Task: estimate the r2SCAN result for PtReF6 (C2/m).
Answer: mass per unit volume 7.13 g/cm³ and cohesive energy of the solid 4.07 eV per atom

Task: estimate the r2SCAN result for tetragonal intermetallic Ca$_{5}$Pd$_{2}$Pb (I4/mcm) (treated as non-magnetic).
Answer: formation energy -0.66 eV per atom

Q: What does r2SCAN+rVV10 give for monoclinic nickel manganese selenide (NiMn$_{2}$Se$_{4}$) (C2/m)?
A: The maximum on-site magnetic moment is 3.79 Bohr magnetons, the net magnetization is 0.54 T, the Fermi-level spin polarization magnitude is 83 % and the min(E$_{non}$-FM) − E$_{FM}$ is 68.6 meV per magnetic atom.

Task: estimate the PBEsol result for monoclinic lanthanum rhenium oxide (La$_{2}$ReO$_{6}$) (P2$_{1}$/c).
Answer: mass per unit volume 7.11 g/cm³ and DOS(E$_{F}$) 0.47 per eV per atom

Task: estimate the HSE06 result for tetragonal potassium iron vanadium sulfide (K$_{2}$FeVS$_{4}$) (P4$_{2}$22).
Answer: formation energy -1.20 eV per atom

Task: estimate the r2SCAN result for cubic intermetallic Pt$_{6}$CuBe (Fm-3m).
Answer: atomic volume 14.2 A^3/atom

Task: estimate the r2SCANh result for rhombohedral Cd$_{2}$MgTeO$_{6}$ (R3).
Answer: formation energy -1.64 eV per atom

Task: estimate the r2SCAN+rVV10 result for trigonal La$_{2}$PHBr$_{2}$ (P3m1) (treated as non-magnetic).
Answer: formation energy -1.81 eV per atom

Task: estimate the r2SCAN result for cubic strontium zinc hydride (Sr$_{2}$ZnH$_{6}$) (Fm-3m).
Answer: mass per unit volume 3.87 g/cm³, decomposition energy ΔE$_{d}$ (compound minus competing phases) 69 meV per atom and cohesive energy of the solid 2.55 eV per atom

Task: estimate the PBE result for monoclinic AuIO$_{4}$ (C2/c).
Answer: mass per unit volume 7.05 g/cm³, decomposition energy ΔE$_{d}$ (compound minus competing phases) 83 meV per atom and cohesive energy of the solid 2.91 eV per atom

Q: What does r2SCAN give for rhombohedral barium cobalt niobium oxide (Ba$_{2}$CoNbO$_{6}$) (R-3m)?
A: The mass per unit volume is 6.54 g/cm³ and the cohesive energy of the solid is 5.95 eV per atom.

Q: What does HSE06 give for orthorhombic potassium silver copper oxide (K$_{2}$AgCuO$_{4}$) (Immm)?
A: The theoretical electronic band gap is 2.71 eV.

Task: estimate the LDA result for tetragonal intermetallic Ti$_{5}$NiBi$_{2}$ (I4/mcm).
Answer: mass per unit volume 8.73 g/cm³ and DOS(E$_{F}$) 1.42 per eV per atom

Task: estimate the HSE06 result for orthorhombic rubidium telluride (Rb$_{2}$Te$_{3}$) (Immm).
Answer: theoretical E$_{g}$ (direct) 1.29 eV

Q: What does r2SCAN give for rhombohedral barium ytterbium oxide (BaYb$_{4}$O$_{5}$) (R-3m)?
A: The atomic volume is 14.9 A^3/atom.

Task: estimate the PBE result for tetragonal europium cobalt osmium boride (EuCo$_{2}$Os$_{2}$B$_{4}$) (P-4).
Answer: formation energy -0.38 eV per atom

Q: What does r2SCAN give for hexagonal FeO$_{3}$F$_{2}$ (P6$_{3}$/mmc)?
A: The atomic volume is 14.6 A^3/atom.

Q: What does r2SCAN give for tetragonal cesium scandium hafnium oxide (CsScHfO$_{4}$) (I-4)?
A: The atomic volume is 23.8 A^3/atom.

Task: estimate the r2SCAN+U result for V7O8 (Amm2).
Answer: mass per unit volume 5.17 g/cm³ and decomposition energy ΔE$_{d}$ (compound minus competing phases) 17 meV per atom

Task: estimate the r2SCAN result for trigonal iron vanadium sulfide (FeVS$_{2}$) (P-3m1).
Answer: theoretical electronic band gap 0.26 eV

Q: What does HSE06 give for NaGdS2 (R-3m)?
A: The atomic volume is 23.4 A^3/atom.
Experimentally, NaGdS2 (R-3m) has a volume of 23.16 Å³/atom (293 K, diffraction).

Q: What does r2SCAN+rVV10 give for YAgTe2 (P-421m)?
A: The bulk elastic modulus is 47 GPa.

Task: estimate the r2SCAN+rVV10 result for trigonal Cr$_{2}$Se$_{2}$BrCl (P3m1).
Answer: mass per unit volume 4.72 g/cm³, decomposition energy ΔE$_{d}$ (compound minus competing phases) 3 meV per atom and cohesive energy of the solid 3.68 eV per atom

Q: What does r2SCAN give for Nb4MoC5 (I4/m)?
A: The mass per unit volume is 7.91 g/cm³, the decomposition energy ΔE$_{d}$ (compound minus competing phases) is 68 meV per atom, the cohesive energy of the solid is 7.42 eV per atom and the DOS(E$_{F}$) is 0.39 per eV per atom.

Q: What does r2SCAN+rVV10 give for Cs₂ScAlS₄ (I4̄)?
A: The mass per unit volume is 3.16 g/cm³ and the cohesive energy of the solid is 4.40 eV per atom.

Task: estimate the r2SCAN result for monoclinic NaGeTaO$_{5}$ (C2/c).
Answer: shear modulus G 53 GPa and Young's modulus E 133 GPa

Task: estimate the r2SCAN with independent particles and HSE06's gap result for NaSi2BO6 (C2) (gap: HSE06, wavelength: 589, thickness: 500).
Answer: independent-particle electronic dielectric constant 2.32

Task: estimate the HSE06 result for tetragonal BaCu$_{2}$B$_{2}$O$_{6}$ (I4/mcm).
Answer: theoretical electronic band gap 3.77 eV

Q: What does r2SCAN+U give for monoclinic GeVO$_{4}$ (Cc)?
A: The formation energy is -2.15 eV per atom.

Q: What does r2SCAN give for orthorhombic uranium oxide (UO$_{3}$) (Pmmm)?
A: The formation energy is -3.20 eV per atom.
In the lab, UO3 (phase not stated) shows a formation enthalpy of -294 kcal/mol (298 K).

Task: estimate the PBE result for AuCu3-type Sn$_{3}$La.
Answer: formation energy -0.57 eV per atom
In the lab, it shows a formation enthalpy of -242.8 kJ/mol (powder, direct calorimetry).

Task: estimate the r2SCAN+U result for orthorhombic magnesium vanadium oxide (MgV$_{2}$O$_{4}$) (Imma).
Answer: net spin moment 0.00 Bohr magnetons per atom